According to HSE06+BSE, SiSSe (Ima2) (+2% biaxial strain in the (010) plane, other dimensions held) has a binding energy of the lowest direct exciton of 1.170 eV and a refractive index at 589 nm with excitons of 2.220.
At the PET-OMat-S (machine-learned potential) level, Ba4PI4Br (C2/m, #12) (-0.8% (100) biaxial strain) shows a volume of 47.4 Å³ per atom.
According to r2SCAN, Li2SrS2 (P-3m1, #164) has a density of 2.700 g/cm³, a mean distance to the nearest neighbour of 2.550 Å, a lattice constant a of 4.142 Å, a lattice constant c of 6.855 Å and a mean distance from the S site to its 4 nearest neighbours of 2.508 Å.
According to PBEsol, A15 Ti3Ir (Pm-3n, #223) has a density of states within about 0.2 eV of the Fermi level of 1.348 states/eV per atom.
According to PET-OMat-S (machine-learned potential), Ba3SrAg4P2As2 (Cm, #8) has a formation energy of -0.76 eV per atom.
At the HSE06 level, Na3BiS4 (I-42m, #121) shows a theoretical band gap of 2.40 eV.
At the rigid-ion Morse (force field) level, cubic SrTiO3 shows a volume of 12.1 Å³ per atom. In the lab, it shows a volume of 11.85 Å³/atom (diffraction).
At the r2SCAN level, Mg2CdZn2Se5 (I-4m2, #119) shows a volume of 25.3 Å³ per atom.
According to PBEsol, Sn2HfSiO8 (Imm2, #44) has a static dielectric constant of 17.6.
At the r2SCAN level, La2MnSn (R3m, #160) (remark: not the ground state) shows a density of 6.408 g/cm³, a mean distance to the nearest neighbour of 3.028 Å, a lattice constant a of 4.828 Å, a lattice constant c of 17.39 Å and a mean distance from the Mn site to its 3 nearest neighbours of 2.805 Å.
At the r2SCAN level, CuAlSiO4 (Imma, #74) shows a density of 4.710 g/cm³, a mean distance to the nearest neighbour of 1.754 Å, a lattice constant a of 5.407 Å, a lattice constant b of 5.989 Å, a lattice constant c of 7.952 Å and a mean distance from the Al site to its 6 nearest neighbours of 1.977 Å.
According to r2SCAN, 4H-SiC (-1% (10-10) biaxial strain) has a volume of 10.1 Å³ per atom. In the lab, unstrained SiC (R3m) shows a volume of 10.33 Å³/atom (diffraction).
At the PET-OMAD-S (machine-learned potential) level, Ca2BN2Cl (R-3m, #166) (remark: without LO-TO splitting) shows a highest zone-center phonon frequency of 1743 cm⁻¹.
According to revTPSS, Zn2SeTe (I-42d, #122) has a mean electron effective mass of 0.10 electron masses.
At the optB86b-vdW level, MnFe2Si (Fm-3m) shows a net magnetic moment of 0.75 μB per atom. In experiments on MnFe2Si (Fm-3m), the saturation moment per atom is 0.6 μB (L2_1, 5 K, bulk, prepared at 900 C).
According to r2SCAN, Cu2CdHfSe2Te2 (Fmm2, #42) has a theoretical smallest direct gap of 1.023 eV.
At the PBEsol level, TaAu5 (P4/mmm, #123) shows a resistivity times mean free path, ρλ (along c) of 15.74 10⁻¹⁶ Ω m².
At the HSE06 level, wurtzite BAs (P63mc, #186) (+0.5% (10-10) biaxial strain) shows a theoretical band gap of 1.74 eV. When unstrained BAs (zincblende, F-43m) is measured, the band gap is 1.82 eV.
According to r2SCAN, Ga2Al2PAs3 (P3m1) has a lowest optical phonon at the zone centre (negative if imaginary) of 56.32 cm⁻¹, a mean lattice thermal conductivity at 300 K of 32.87 W/(m K), a lattice thermal conductivity across the c axis at 300 K of 39.11 W/(m K), a lattice thermal conductivity along the c axis at 300 K of 20.39 W/(m K) and a mean lattice thermal conductivity at 300 K with a single isotope of each element of 33.31 W/(m K).
At the PBEsol level, Sc2InGa2N5 (I4mm, #107) (constrained to the Sc2InAl2N5 lattice) shows a theoretical smallest direct gap of 0.837 eV.
At the HSE06 level, Mg2Er (I41/amd, #141) shows a density of states within about 0.4 eV of the Fermi level of 0.778 states/eV per atom, a spin polarisation near the Fermi level of 19.71 % and a largest spin moment on one atom of 3.181 μB. As measured, Mg2Er (P63/mmc) has an ordered moment of 7.6 μB (for Er, 3.7 K, neutron powder diffraction).
At the PBEsol level, Ag2GeO3 (P212121, #19) shows a formation energy of -0.85 eV per atom.
At the LDA level, CaO (remark: without LO-TO splitting) shows a highest zone-center phonon frequency of 292 cm⁻¹. Experimentally, it has a highest zone-centre phonon of 311 cm⁻¹.
At the HSE06 level, MgSnPbTe3 (Imm2, #44) shows a theoretical smallest direct gap of 1.225 eV.